formula, symmetry, case, theory, remark, net spin moment [μB per atom], expt.
Ti2AlGaO6, R3, -, LAK, -, 0.2, -
NbMnB2 (010), "Amm2, No. 38", 6.4 Å film, PBE, -, 0.4, -
B2 BeCo (110), -, 9.2 Å film, PBEsol, -, 0.3, -
PdNi (100), "C2/m, No. 12", 17.4 Å film, PBE, -, 0.6, -
ZnO, -, "thin (110)-oriented layer, about 10 Å thick, with Cu for the outermost Zn", PBE, -, 0.1, -
MnFePdNi5, "Amm2, No. 38", -, PBE, -, 1.2, -
L21 VMn2Si (110), -, 7.9 Å film, PBE, doubtful, 0.5, -
NiAu, R-3m, "(10-10) surface, 5.7 Å film", PBE, -, 0.3, -
CoFe, -, "(110) film, about 8 Å thick, with Ti for the outermost Fe", PBE, -, 1.1, -
CaMn5S6 (100), "C2/m, No. 12", 11.1 Å film, PBE, not the ground state, 2.0, -
Co3Ni2 (001), "C2/m, No. 12", 11.6 Å film, WC, -, 1.3, -
Ge2RhVTe6, -, 2D sheet, PBE, -, 0.2, -
NbMn, "Cmmm, No. 65", -, PBE, -, 0.3, -
MnFeTe2, "P-4m2, No. 115", "2D sheet, 1 layer", rev-vdW-DF2, -, 1.0, -
NiClBr, "R3m, No. 160", -, LDA+U, -, 0.7, -
half-Heusler NiMnSb, "F-43m, No. 216", -, r²SCAN, -, 1.3, saturation moment per atom = 1.33 μB (C1_b half-Heusler)
perovskite SrFeO3, -, -, HSE06, -, 0.8, "saturation moment per atom = 0.7 μB (in a saturating field, 4 K, pulsed-field magnetization along [111])"
NiAs-type CrSe, P63/mmc, "(10-10) surface, 9.8 Å film", BLYP, not the ground state, 2.0, -
MnFePdNi (110), "P4mm, No. 99", 5.7 Å film, r²SCAN, -, 2.1, -
MnPtSb, F-43m, "(110) surface, 6.6 Å film", PBE, -, 1.3, -
CsCl-type FeRh (110), -, 10.5 Å film, PBEsol, -, 2.1, -
Ni (111), -, 8.0 Å film, PBE, -, 0.7, -
Sr3ZrTiRuO9, P3m1, -, optB88-vdW, -, 0.1, -
FePd, "R-3m, No. 166", -, PBEsol, -, 1.6, "Fe0.5Pd0.5 (alloy, Fm-3m): saturation moment per atom = 1.604 μB"
Zn2Ni2TiSiO8, Imm2, -, HSE06, -, 0.3, -
CoCu2, "I4/mmm, No. 139", -, PBEsol, -, 0.5, -
LaCo3NiZn, P-6m2, -, PBE, -, 0.6, -
Au, -, "thin (111)-oriented layer, about 9 Å thick, with Fe for the outermost Au", PBEsol, -, 0.8, -
NiFe (100), "C2/m, No. 12", 4.1 Å film, LDA, -, 1.8, -
Co2MnWP2, "Pmn2_1, No. 31", -, PBEsol, -, 0.6, -
O'3-NaNiO2, -, -, PBEsol, -, 0.2, -
FeCoNi, I4mm, "(100) surface, 4.9 Å film", PBEsol, -, 1.7, -